Calculated properties

crystal; space group; case; theory; remark; result; observed
In2PAs; P-4m2; neutral In interstitial, 32-atom cell, from the pure elements; DFT (PBE); -; E_f 2.7 eV; -
HZO; #88; neutral Zr monovacancy (V_Zr), 24-atom cell, from the pure elements; DFT (PBE); doubtful; E_f 16.3 eV; -
wurtzite aluminum phosphide; #186; (112̄0) surface plane, 11.6 Å film; DFT (PBEsol); -; "⟨d_NN⟩ 2.337 angstrom; height difference between the highest and lowest nuclei in the film 10.00 angstrom; shortest interatomic distance d_min 2.300 angstrom"; -
A15 niobium-germanium; #223; Sb on the Ge site (Sb_Ge), 25% Sb; DFT (PBE); doubtful; density of states N(E) averaged over approximately E_F ± 0.4 eV 0.901 states/eV per atom; -
InGa₂Sb₃; #119; -; DFT-LDA; -; lowest zone-center optical phonon frequency (negative if imaginary) 41.92 cm-1; -
lithium chromium titanate; #74; -; PBE+U; -; largest single-site spin moment (m_max) 2.931 μB; -
Hf3W3C2N4; P321; -; optB86b-vdW; doubtful: it includes the strain energy of another functional's geometry; mixing energy relative to HfWN₂ and HfWC₂ in the P6̄m2 structure -78.83 meV atom⁻¹; -
ScGaAl₂SiO₈; #8; -; DFT (PBE); -; "mean Ga–neighbor distance (4 nearest neighbors) 1.967 angstrom; mean Sc–neighbor distance (4 nearest neighbors) 1.959 angstrom"; -
ScZr₂C₃; #139; (001) surface plane, 13.8 Å film; DFT (PBEsol); -; density of states N(E) averaged over approximately E_F ± 0.2 eV 0.439 states/eV per atom; -
Cs3RbCl4; Pm-3m; -; CHGNet 0.3.0 (machine-learned potential); -; mixing energy relative to CsCl and RbCl in the Fm3̄m structure 5.798 meV atom⁻¹; -
GaAl5P6; Pmm2; -; PET-OMat-S (machine-learned potential); -; ΔH_f -0.6 eV/atom; -
Cd₆SSe₅; #8; neutral Se monovacancy (V_Se) (site 2 of 5), 24-atom cell, from the pure elements; DFT (PBE); -; E_f 2.6 eV; -
manganese monogermanide; #198; -; DFT (r2SCAN); -; largest single-site spin moment (m_max) 2.731 μB; ordered moment = 1.83 μB (B20 cubic, for Mn, 10 K, neutron powder diffraction)
aluminum antimonide; -; (110) surface plane, 19.6 Å film; WC; -; conduction band minimum below the vacuum level 4.3 eV; electron affinity = 3.6 eV (single crystal, (110) face, 300 K)
ZrTi₂N₃; #164; Hf on the Zr site (Hf_Zr), 1 in 4; DFT (PBEsol); doubtful; energy of substitution -0.1 eV; -
Ca₄AsSbO; #107; -; SevenNet-0+D3(BJ) (machine-learned potential); -; ΔH_f -1.8 eV/atom; -